[DFT-PBE] Cd3Cu2P10 (R3m), +1% uniaxial strain along [1-100], other dimensions held: calculated energy gap = 0.86 eV
[DFT-PBE] IInMgTe2 (P2/m): mean atomic volume = 34.2 Å^3/atom
[DFT-PBEsol] Al3As6Ga4P (R3m): cell length a = 3.988 Å, lattice constant c = 68.35 Å, theoretical density = 4.447 g/cm3, average nearest-neighbor distance = 2.433 Å, d_min(P–first shell) = 2.369 Å, distance from phosphorus to the furthest atom in its first coordination sphere = 2.416 Å
[DFT (LDA)] Cr2O3 (R-3c): mean atomic volume = 8.9 Å^3/atom; vs measured: volume 9.62 Å³/atom (diffraction)
[MACE-MPA-0 (machine-learned potential)] AlGa5N6 (P3m1), +1% uniaxial strain along [11-20]: mean atomic volume = 11.6 Å^3/atom
[MACE-MPA-0 (machine-learned potential)] AlNbRu2 (P4/mmm), +1.2% uniaxial strain along [100]: mean atomic volume = 15.0 Å^3/atom; vs measured: unstrained AlNbRu2 (Fm-3m): volume 14.43 Å³/atom (diffraction)
[DFT (r2SCAN)] Al3Ru (P42/mnm), on the lattice of RuIn3: average nearest-neighbor distance = 2.684 Å, avg. 1NN shell distance (Al site) = 2.718 Å
[SevenNet-0 (machine-learned potential)] Co6Ge6Mg (P6/mmm), -0.5% biaxial strain in the (10-10) plane: mean atomic volume = 13.1 Å^3/atom; vs measured: unstrained Co6Ge6Mg (P6/mmm): volume 13.27 Å³/atom (diffraction)
[HSE06@PBE] O5Ta2 (Pbam): calculated direct band gap = 4.801 eV; vs measured: O5Ta2 (Amm2): band gap 4.0 eV (powder, diffuse reflectance)
[DFT-PBEsol] PbTiO3 (Pm-3m), on the lattice of PbZrO3: Poisson's ratio (Voigt–Reuss–Hill average) = 0.232, longitudinal wave velocity of the polycrystalline aggregate = 4.770 km s⁻¹, S-wave velocity of the polycrystalline material = 2.818 km s⁻¹, Debye temperature (elastic) = 383.2 K; vs measured: unstrained PbTiO3 (phase not stated): Poisson's ratio 0.2 (approximate, ceramic with PbTiO3 main phase); unstrained PbTiO3 (P4mm): Debye temperature 337 K (polycrystal, calorimetric, specific heat)
[rev-vdW-DF2] Ge2InScTe5 (P3m1): mean atomic volume = 29.0 Å^3/atom
[DFT-PBEsol] Pt2Se6Sn, 2D sheet, on the lattice of SnPt2S6: IP = 5.11 eV
[DFT (LDA)] Hf2Ni (I4/mcm): mean atomic volume = 16.5 Å^3/atom; vs measured: volume 17.95 Å³/atom (diffraction)
[DFT-PBEsol] Nb2S10TaV (Cm): avg. 1NN shell distance (S site) = 2.375 Å
[DFT-PBE] C6Si5Sn (P3m1): harmonic mean of the directional hole effective masses = 0.618 m₀, G_H = 155.3 GPa, isotropic Young's modulus in the Voigt–Reuss–Hill (VRH) scheme = 366.8 GPa, elastic stiffness constant C11 = 417.2 GPa, elastic stiffness constant C12 = 95.40 GPa
[PET-OMAD-S (machine-learned potential)] AsGa2Sb (P3m1), +1% biaxial strain in the (0001) plane: mean atomic volume = 26.0 Å^3/atom